First-principles data

CoPd4Pt4 (I4/mmm, #139) / r2SCAN + SOC / magneto-crystalline anisotropy energy density K_MCA 1.23 MJ/m³ / magnetocrystalline anisotropy energy 1.0 meV per magnetic atom / anisotropy field Ba 6.8 T / magnetic hardness parameter κ 2.74 / theoretical maximum energy product 41 kJ/m³ / spin part of the magnetisation 0.45 T
Pd2TaIn (P4/mmm, #123) / DFT (r2SCAN) / magnitude of e²qQ/h at the Ta site 128 MHz / position of the highest-frequency peak in the tantalum NQR spectrum 27.4 MHz / Vzz at the In nucleus -2.16 ×10²¹ V/m² / asymmetry parameter η of the In EFG tensor 0.00 / magnitude of e²qQ/h at the In site 40.3 MHz / position of the highest-frequency peak in the indium NQR spectrum 6.71 MHz
L12 FePt3 (Pm-3m, #221) / DFT (r2SCAN) / maximum spin moment within an atomic sphere 3.61 Bohr magnetons; vs measured: ordered moment = 3.3 μB (for Fe, neutron diffraction)
Sr2Cu4ZnSi3 (P-4m2) / DFT (r2SCAN) / resistivity–mean free path product along the worst axis 17.6 ×10⁻¹⁶ Ω m²
Fe3Zn4 (P63/m, #176) / DFT (r2SCAN) / 3d-projected local density of states at the Fermi level per eV per iron atom 0.56 / 3d-projected local density of states at the Fermi level per eV per zinc atom 0.008
Li5Au5Ge2 (R-3m, #166) / DFT (r2SCAN) / absorption cross section per unit volume of a small sphere in water from 400 to 700 nm 20 μm²/μm³ / absorption cross section per unit volume of a small sphere in water from 700 to 1350 nm 5.4 μm²/μm³
NiIrZn (C2/m, #12) / DFT (r2SCAN) / CIELAB lightness L* 83 / a* 0.00 / yellowness (b*) 6 / chroma C* 6
Zr2Pd2Zn3 (C2/m, #12) / DFT (r2SCAN) / avg. Bader vol. (Zr) 15.1 Å3 / avg. Bader vol. (Pd) 21.1 Å3 / avg. Bader vol. (Zn) 15.0 Å3